Crystal & Symmetry & lab value & Theory & Result \\
\hline
tetragonal CeFN & P4/nmm & - & HSE06 hybrid DFT & calculated direct band gap 2.57 eV \\
B1 silver monochloride & - & smallest direct gap 5.15 eV (single crystal, direct transition at zone centre) & DFT (PBE) & calculated direct band gap 2.88 eV \\
trigonal lithium aluminum ditelluride & P3m1 & - & HSE06 hybrid DFT & calculated direct band gap 1.24 eV \\
NaCl-type thallium monobromide & - & TlBr (Pm-3m): smallest direct gap 3.02 eV & HSE06 hybrid DFT & calculated direct band gap 2.71 eV \\
monoclinic GeKLaS4 & P21 & band gap 3.34 eV & HSE06 hybrid DFT & calculated direct band gap 3.55 eV \\
monoclinic MoO5P & Cc & - & r²SCAN+U & calculated direct band gap 1.84 eV \\
monoclinic FLi5O4V & Cm & - & r2SCAN meta-GGA & calculated direct band gap 0.89 eV \\
tetragonal O4TaTl & I41md & - & r²SCAN+rVV10 & calculated direct band gap 2.51 eV \\
tetragonal BaCaO6Ti2 & I4mm & - & r2SCAN meta-GGA & calculated direct band gap 2.47 eV \\
rhombohedral CaHfLu2O6 & R3 & - & HSE06 hybrid DFT & calculated direct band gap 6.27 eV; calculated density 8.17 g/cc \\
orthorhombic AsBe2CaP & Pnma & - & HSE06 hybrid DFT & calculated direct band gap 1.14 eV \\
brannerite-type zinc metavanadate & - & smallest direct gap 2.6 eV (powder, diffuse reflectance) & HSE06 hybrid DFT & calculated direct band gap 3.85 eV \\
monoclinic F6K2NaRh & Cc & - & HSE06 hybrid DFT & calculated direct band gap 4.63 eV \\
BaCaFe2O5 & P4/m & - & r2SCAN meta-GGA & calculated direct band gap 0.91 eV \\
cubic iron(II) orthogermanate & Fd-3m & optical gap 2.3 eV (spinel, single crystal, approximate, optical absorption edge) & r²SCAN+U & calculated direct band gap 1.67 eV \\
tetragonal AgCl6CsSi & P-421m & - & HSE06 hybrid DFT & calculated direct band gap 4.18 eV \\
γ-platinic iodide & - & - & HSE06 hybrid DFT & calculated direct band gap 1.37 eV \\
rhombohedral rubidium strontium fluoride & R-3 & - & HSE06 hybrid DFT & calculated direct band gap 7.97 eV; calculated density 3.45 g/cc \\
tetragonal CaHfN2 & I41/amd & - & HSE06 hybrid DFT & calculated direct band gap 1.08 eV; calculated density 7.95 g/cc \\
Na2AuBO4 & P42/m & - & r2SCAN meta-GGA & calculated direct band gap 2.58 eV \\
rhombohedral Bi2Cl3GaTe3 & R-3 & - & r²SCAN+rVV10 & calculated direct band gap 1.96 eV \\
orthorhombic barium thorium oxide & Pnma & - & DFT (PBE) & calculated direct band gap 4.11 eV \\
LiMnCrF6 & P-421m & - & r²SCAN+U & calculated direct band gap 1.82 eV \\
TlI & R-3 & TlI (Cmcm): band gap 2.79 eV & HSE06 hybrid DFT & calculated direct band gap 2.86 eV \\
hexagonal NaPZn & P-6m2 & - & HSE06 hybrid DFT & calculated direct band gap 1.59 eV; calculated density 3.14 g/cc; decomposition energy (negative if stable) 37 meV per atom \\
hexagonal CsCu3P2 & P63/mmc & - & HSE06 hybrid DFT & calculated direct band gap 1.61 eV \\
hexagonal B2Cl3Se3 & P6/m & - & HSE06 hybrid DFT & calculated direct band gap 2.46 eV \\
trigonal Fe2H14Mg3 & P-3 & - & r2SCAN meta-GGA & calculated direct band gap 2.37 eV \\
monoclinic GeTe3Tl2 & C2/m & GeTe3Tl2 (orthorhombic): density 7.61 g/cm³ (single crystal, calculated from lattice parameters, X-ray) & HSEsol & calculated direct band gap 0.80 eV; calculated density 7.01 g/cc \\
cubic AuBa2InO6 & Fm-3m & - & HSE06 hybrid DFT & calculated direct band gap 1.27 eV \\
rhombohedral Au5Cs3K2 & R-3m & - & HSE06 hybrid DFT & calculated direct band gap 1.73 eV \\
monoclinic LuScTe4Zn & C2/m & - & HSE06 hybrid DFT & calculated direct band gap 1.00 eV \\